Calculations on KCu2NbSe4 (No. 40) with r2SCAN+rVV10 yield an energy of formation of -0.84 eV/atom.

Calculations on Ce2Sb (No. 139) with r²SCAN yield an energy of formation of -0.99 eV/atom.

Calculations on calcium ferrite (CaFe2O4) (No. 227) with r2SCAN+U yield an energy of formation of -2.11 eV/atom. When CaFe2O4 (Pnma) is measured, the formation enthalpy is -1479.5 kJ/mol (298 K).

Calculations on Sc4PtTe (No. 62) with r²SCAN yield an energy of formation of -0.98 eV/atom.

Calculations on germania (GeO2) (No. 122) with r²SCAN yield an energy of formation of -1.75 eV/atom. Experimentally, GeO2 (phase not stated) has a formation enthalpy of -536.8 kJ/mol (298 K).

Calculations on Sr2Pd3Sn5 (No. 72) with r²SCAN yield an energy of formation of -0.68 eV/atom.

With r²SCAN, we obtain for Li2BaMg10 (No. 69) an energy of formation of -0.04 eV/atom.

Calculations on NiAlTeO6 (Pc) with r2SCANh yield an energy of formation of -1.73 eV/atom.

With r²SCAN, we obtain for ScRuP (No. 62) an energy of formation of -1.23 eV/atom.

With r²SCAN, we obtain for strontium nickel molybdate (Sr2NiMoO6) (No. 87) an energy of formation of -2.54 eV/atom. Experimentally, it has a formation enthalpy of -2418 kJ/mol (powder, 298.15 K, drop solution calorimetry).

Calculations on Pu4C2Cl5 (No. 71) with r²SCAN yield an energy of formation of -1.73 eV/atom.

With r²SCAN, we obtain for Zr5CuPb3 (No. 193) an energy of formation of -0.39 eV/atom.

Calculations on C40 titanium disilicide with r²SCAN yield an energy of formation of -0.50 eV/atom. In the lab, TiSi2 (Fddd) shows a formation enthalpy of -42.9 kcal/mol (298 K).

Calculations on SnSeS (No. 156) with HSE06+D3 yield an energy of formation of -0.47 eV/atom.

Calculations on zinc metagermanate ilmenite with rev-vdW-DF2 yield an energy of formation of -1.69 eV/atom.

Calculations on ScGa(BO3)2 (No. 148) with r²SCAN yield an energy of formation of -2.80 eV/atom.

Calculations on BaAu2Sn2 (No. 129) with r²SCAN yield an energy of formation of -0.64 eV/atom.

Calculations on beta-platinum dioxide (No. 58) with r²SCAN yield an energy of formation of -0.62 eV/atom. As measured, PtO2 (phase not stated) has a formation enthalpy of -134 kJ/mol (298 K).

With r²SCAN, we obtain for Ti4CuN2 (No. 63) an energy of formation of -1.25 eV/atom.

Calculations on Ge3Sb4O12 (No. 220) with r²SCAN yield an energy of formation of -1.59 eV/atom.

With r²SCAN, we obtain for La4B2N5 (No. 12) an energy of formation of -1.53 eV/atom.

Calculations on La4Pd3Te (No. 194) with r2SCAN+rVV10 yield an energy of formation of -0.99 eV/atom.

Calculations on BaPbTeO6 (No. 149) with HSE yield an energy of formation of -1.49 eV/atom.

Calculations on Sb2SiO5 (No. 15) with HSE yield an energy of formation of -1.84 eV/atom.

With r²SCAN, we obtain for TiTa6Nb2 (No. 164) an energy of formation of 0.02 eV/atom.

Calculations on Ti2VMo2 (No. 107) with r²SCAN yield an energy of formation of -0.04 eV/atom.

With r2SCANh, we obtain for LuTiTaO6 (P21/c) an energy of formation of -3.49 eV/atom.

With PBE0, we obtain for Y3GaO6 (No. 36) an energy of formation of -3.31 eV/atom.

Calculations on La2MgMnO6 (No. 148) with r2SCAN+U yield an energy of formation of -3.20 eV/atom.

With HSE, we obtain for Sc2TeSe2 (No. 71) an energy of formation of -1.74 eV/atom.

Calculations on double perovskite LiLa2NbO6 (treated as non-magnetic) with r2SCAN+U yield an energy of formation of -3.41 eV/atom.

Calculations on Ag2CuSbTe4 (No. 121) with r²SCAN yield an energy of formation of -0.05 eV/atom.